Calculated properties

TaMo3Se8 in Pm, As substituting for Se (site 7 of 8), 12.5% As by DFT (LDA) (remark: doubtful: the average over energy may be far from the value at the Fermi level itself, and can even change the other way) → electronic DOS in a window of about ±0.4 eV centered on the Fermi energy 0.423 states/eV per atom
intermetallic CrIr$_2$Zn in P4/mmm, no. 123, neutral Ir vacancy (VIr), 32-atom simulation cell by DFT (PBEsol) → electronic DOS in a window of about ±0.4 eV centered on the Fermi energy 0.760 states/eV per atom
intermetallic RhAl$_2$ in P$\bar{6}$2m, no. 189, Pd on the Rh site (PdRh) (site 1 of 2), 5.56% Pd-doped by optB88-vdW → electronic DOS in a window of about ±0.4 eV centered on the Fermi energy 0.293 states/eV per atom
MgCu2O3 in Pmmn, N substituting for O (5-fold site), 8.33% N by AM05 → electronic DOS in a window of about ±0.4 eV centered on the Fermi energy 0.346 states/eV per atom
YTlGeBr$_6$, slab cut parallel to the (11$\bar{2}$0) plane, approximately 14 Å thick, indexed in the ordered unit cell, with Cl on the outermost Br sites by HISS → calculated band gap 4.47 eV
Ga2AlN3 in C2221 by r2SCAN+D3(BJ)-ATM+SOC → calculated minimum direct band gap 2.995 eV; vs experiment: Ga2AlN3 (alloy, P63mc): band gap = 4.09 eV (film, photoluminescence peak)
MgSc3Au2 in P4/mmm, neutral Au-on-Sc antisite (14-fold site), 54-atom cell by vdW-DF-C09 → electronic DOS in a window of about ±0.4 eV centered on the Fermi energy 0.835 states/eV per atom
erbium copper germanide (ErCuGe) in P6$_3$mc, no. 186 by DFT (PBEsol) → a-axis length 4.193 Å, c-axis length 7.184 Å, D$_{calc}$ 9.211 g/cm3, average nearest-neighbour interatomic distance 2.598 Å, minimum distance between any two atoms 2.440 Å; vs experiment: c = 7.08 Å (polycrystal, 300 K, powder XRD)
β-As$_2$Te$_3$ in R$\bar{3}$m, no. 166, freestanding sheet, 2 ML by HSE06+D3 → ionisation energy 4.95 eV
intermetallic NbPt$_2$ in Immm, no. 71, Pb on the Nb site (PbNb), site fraction 1/9 by DFT (r2SCAN) → electronic DOS in a window of about ±0.4 eV centered on the Fermi energy 0.574 states/eV per atom
francium thallium fluoride (FrTl$_2$F$_7$) in Cmmm, no. 65, neutral F vacancy (VF) (2-fold site), 30 atoms per supercell, pure elements as reference by DFT (PBEsol) → defect formation enthalpy ΔH$_f$ 2.53 eV
lead tin selenide (Pb$_4$SnSe$_5$) in Immm, no. 71, (100)-oriented surface, 8.6 Å slab by DFT (r2SCAN) → surface energy γ 0.27 J m-2
Mg2RuH6 in Fm-3m, (111) surface, 15.2 Å film by SCAN → electron affinity χ 1.99 eV
intermetallic Nb$_2$VAu$_2$ in I4/mmm, no. 139, (001)-oriented surface, 15.2 Å slab by hybrid DFT (HSE06) (remark: doubtful: it includes the strain energy of another functional's geometry) → surface energy γ 1.52 J m-2
HfGeO4 in P21212, (001) surface, 11.0 Å film by sX-LDA → calculated minimum direct band gap 3.248 eV
L12 MnPd$_3$, neutral Pd-on-Mn antisite (PdMn), 32-atom simulation cell by DFT (PBEsol) (remark: doubtful) → spin polarisation near the Fermi level 8.25 %, total spin moment per cell 34.09 μ_B
tantalum oxide (Ta$_2$O$_5$) in Pmmn, no. 59, Mn on the Ta site (MnTa), 12.5% Mn-doped by mTASK → total spin moment per cell 2 μ_B, maximum atom-resolved spin moment 3.071 μ_B
intermetallic NbWMo$_2$ in Fm$\bar{3}$m, no. 225, neutral Mo-on-W antisite (MoW), 32-atom simulation cell by BEEF-vdW → electronic DOS in a window of about ±0.4 eV centered on the Fermi energy 0.514 states/eV per atom
Ti$_4$Cr$_2$C$_3$N$_3$ in P3m1, no. 156 by N12 → electronic DOS in a window of about ±0.4 eV centered on the Fermi energy 0.427 states/eV per atom, spin polarisation near the Fermi level 21.74 %, maximum atom-resolved spin moment 2.153 μ_B
Ca2SnO4 in Pbam, Nb substituting for Sn, 1 in 4 by DFT (PBEsol) (remark: doubtful) → total spin moment per cell 0.500 μ_B
Nb2GaC in R-3m, (11-20) surface, 6.2 Å film by DFT (PBEsol) → calculated band gap 0.00 eV
lanthanum titanium silicide (LaTiSi) in P4/nmm, no. 129 by PET-OMAD-S (machine-learned potential) → V/N 22.1 Å³/atom
intermetallic BaPtAl$_6$ in P4/mmm, no. 123 by DFT (r2SCAN) → a-axis length 4.399 Å, c-axis length 8.528 Å, D$_{calc}$ 4.975 g/cm3, average nearest-neighbour interatomic distance 2.708 Å, Ba–neighbour distance averaged over the 16 closest atoms 3.510 Å
ScCuGa2 in P4/mmm, W substituting for Sc, 1 in 8 by hybrid DFT (HSE06) → electronic DOS in a window of about ±0.4 eV centered on the Fermi energy 0.347 states/eV per atom